With DFT (LDA), we obtain for Nb6C2N (space group P312) (remark: doubtful: it includes the strain energy of another functional's geometry) a formation energy referenced to the P-31m phases of Nb2N and Nb2C of -12.43 meV/atom. With DFT-PBEsol, we obtain for the Be2CaCS (11-20) surface (space group P3m1) (5.1 Å film) (remark: doubtful: it includes the strain energy of another functional's geometry) a specific surface energy of 0.90 J/m². With WC, we obtain for the (100) face of CoFe intermetallic (space group Cmmm) (6.9 Å film) a total magnetic moment per atom of 2.25 μB per atom. Calculations on a neutral vacant sulfur site in MoWS2Se2 (space group P-6m2) (under -1.5% of biaxial strain in the (0001) plane (on the ordered crystal's own axes), 24-atom cell) with GFN1-xTB (tight binding) yield a calculated largest eigenvalue gap in the neighborhood of the Fermi level of 0.291 eV and a calculated E_gap (HOMO-LUMO) of 0.291 eV. Experimentally, MoWS2Se2 (alloy, P63/mmc) has an optical gap of 1.74 eV (nanostructure, UV-Vis absorbance). Calculations on silver copper sulfide (space group Cmcm) with vdW-DF-C09 yield a calculated energy band gap of 0.23 eV. In experiments on AgCuS (room-temperature orthorhombic (beta), Cmc21), the band gap is 0.9 eV (optical diffuse reflectance). Calculations on oxygen replacing nitrogen (site 2 of 2) in δ-molybdenum mononitride (space group P6_3mc) (1 in 16) with DFT (LDA) yield a near-Fermi-level density of states (DOS, window half-width ≈ 0.4 eV) of 0.378 states/eV per atom. With revPBE, we obtain for an ultrathin sheet of lead chloride iodide (remark: doubtful) a valence band maximum below the vacuum level of 6.59 eV. Calculations on a neutral vacant antimony site in LaYSb2Te2 (space group P4mm) (24-atom cell) with DFT-PBEsol (remark: doubtful) yield a near-Fermi-level density of states (DOS, window half-width ≈ 0.4 eV) of 0.282 states/eV per atom. With HSE06@PBE, we obtain for hafnium oxide (space group Pbca) a calculated minimum direct energy gap of 5.838 eV. In the lab, HfO2 (phase not stated) shows a smallest direct gap of 5.9 eV. With DFT-PBE, we obtain for Al8Ni2Co4RhPt (space group I4/mmm) a total magnetic moment per atom of 0.15 μB per atom. With DFT-r2SCAN, we obtain for the (11-20) face of potassium platinum carbide K2PtC2 (space group P-3m1) (10.2 Å film) a CBM depth below vacuum of 1.49 eV. Calculations on a neutral zirconium interstitial in hafnium zirconium oxide HfZr3O8 (space group Amm2) (24-atom cell, from the pure elements) with SevenNet-0+D3(BJ) (machine-learned potential) yield a ΔE_f of 3.91 eV. With DFT-PBEsol, we obtain for a (001)-cut slab of zirconium silicate (about 8 Å thick) a CBM depth below vacuum of 3.32 eV. With DFT-PBE, we obtain for Cd8Se4Te3S (space group R3m) a formation energy referenced to the R3m phases of Cd2SeTe and Cd2SeS of 7.259 meV/atom. With TPSS, we obtain for a neutral Mn vacancy in MnSe (space group R-3m) (28-atom cell) (remark: doubtful: the moment doesn't fit the electron count, so bands are partly filled on this k-mesh) a net spin magnetisation per cell of 3.634 μ_B and a largest local spin magnetic moment μ_spin of 4.221 μ_B. With DFT-PBE, we obtain for sulfur replacing phosphorus in Mo4BCP2 (space group P-3m1) (1 in 8) a substitutional energy of 0.21 eV.